Computed values

[CHGNet 0.3.0+D3(BJ) (machine-learned potential)] AgCoO2 (R-3m) (remark: without LO-TO splitting): highest zone-center phonon frequency = 530 cm-1
[WC] HgS (#186), +0.75% isotropic strain within the (0001) plane (remark: without LO-TO splitting): highest zone-center phonon frequency = 290 cm-1; vs experiment: unstrained HgS (cinnabar, P3121): highest zone-centre phonon 347.6 cm⁻¹ (powder, Raman spectroscopy)
[r2SCAN meta-GGA] CdHgTe2 (#31) (remark: without LO-TO splitting): highest zone-center phonon frequency = 146 cm-1
[DFT (PBE)] B2 AuZn, external pressure of 4 GPa (remark: without LO-TO splitting): highest zone-center phonon frequency = 144 cm-1
[DFT (PBE)] PbTiO2Se (#123), same cell size and shape as PbTiO2S (remark: without LO-TO splitting): highest zone-center phonon frequency = 374 cm-1
[BLYP+D3(BJ)] Ga4Se3S (R3m) (remark: without LO-TO splitting): highest zone-center phonon frequency = 325 cm-1; vs experiment: Ga4Se3S (alloy, P-6m2): highest zone-centre phonon 324.9 cm⁻¹ (300 K, Raman scattering)
[MACE-MPA-0 (machine-learned potential)] PtAgAu2 (#10) (remark: without LO-TO splitting): highest zone-center phonon frequency = 158 cm-1
[PET-OMAD-S (machine-learned potential)] YInGaN3 (Imm2) (remark: without LO-TO splitting): highest zone-center phonon frequency = 563 cm-1
[rev-vdW-DF2] K2CuPCl6 (#225) (remark: without LO-TO splitting): highest zone-center phonon frequency = 276 cm-1
[PET-MAD-S 1.6 (machine-learned potential)] PbS, sheet (remark: without LO-TO splitting): highest zone-center phonon frequency = 270 cm-1
[PET-OMat-S (machine-learned potential)] MgPdZn2 (#225) (remark: without LO-TO splitting): highest zone-center phonon frequency = 256 cm-1
[PET-OMat-S (machine-learned potential)] ThGa2 (#191), under biaxial strain of +1.5% in the (0001) plane, other dimensions fixed (remark: without LO-TO splitting): highest zone-center phonon frequency = 237 cm-1
[DFT (PBE)] SnSi3 (#160), same cell size and shape as GeSi3 (remark: without LO-TO splitting): highest zone-center phonon frequency = 524 cm-1
[SevenNet-l3i5 (machine-learned potential)] BaSnZrNbO6 (F-43m) (remark: without LO-TO splitting): highest zone-center phonon frequency = 745 cm-1
[PET-MAD-S 1.6 (machine-learned potential)] Al4PAs3 (#25) (remark: without LO-TO splitting): highest zone-center phonon frequency = 412 cm-1
[SevenNet-l3i5 (machine-learned potential)] Sr3Si2Sb4 (#15) (remark: without LO-TO splitting): highest zone-center phonon frequency = 402 cm-1
[MACE-MPA-0+D3(BJ) (machine-learned potential)] MgHfO3 (#155) (remark: without LO-TO splitting): highest zone-center phonon frequency = 679 cm-1
[DFT (PBE)] LiBaBi (#187) (remark: without LO-TO splitting): highest zone-center phonon frequency = 316 cm-1
[r2SCAN meta-GGA] ε-TiH2 (I4/mmm), +0.8% biaxial strain in the (001) plane (remark: without LO-TO splitting): highest zone-center phonon frequency = 1407 cm-1
[r2SCAN meta-GGA] RuAl2 (#139) (remark: without LO-TO splitting): highest zone-center phonon frequency = 452 cm-1
[DFT (PBEsol)] B2 AuCd, +0.8% isotropic strain within the (001) plane (remark: without LO-TO splitting): highest zone-center phonon frequency = 125 cm-1
[GFN1-xTB (tight binding)] In5PAs4 (R3m) (remark: without LO-TO splitting): highest zone-center phonon frequency = 337 cm-1
[PET-OMat-S (machine-learned potential)] ZrPdTe2S2 (#10) (remark: without LO-TO splitting): highest zone-center phonon frequency = 293 cm-1
[DFT-LDA] Hg2AsI (#160) (remark: without LO-TO splitting): highest zone-center phonon frequency = 201 cm-1
[MACE-MPA-0 (machine-learned potential)] AgAlSn (#107) (remark: without LO-TO splitting): highest zone-center phonon frequency = 169 cm-1
[DFT (PBEsol)] cubic BiAlO3 (remark: without LO-TO splitting): highest zone-center phonon frequency = 705 cm-1
[revPBE+D3(BJ)] LiBSe2 (#156), +1.5% isotropic strain within the (0001) plane (remark: without LO-TO splitting): highest zone-center phonon frequency = 785 cm-1
[MACE-MPA-0 (machine-learned potential)] Y4PO4I (#12) (remark: without LO-TO splitting): highest zone-center phonon frequency = 531 cm-1
[r2SCAN meta-GGA] SbI3, sheet, biaxial in-plane strain ε = -0.8% (remark: without LO-TO splitting): highest zone-center phonon frequency = 181 cm-1
[DFT (PBE)] NaCl-type HfC, +2% isotropic strain within the (001) plane (remark: without LO-TO splitting): highest zone-center phonon frequency = 459 cm-1
[PET-MAD-S 1.6 (machine-learned potential)] MgCdPb2O6 (#146) (remark: without LO-TO splitting): highest zone-center phonon frequency = 571 cm-1
[PET-OMat-S (machine-learned potential)] V2WHfN4 (P3m1) (remark: without LO-TO splitting): highest zone-center phonon frequency = 640 cm-1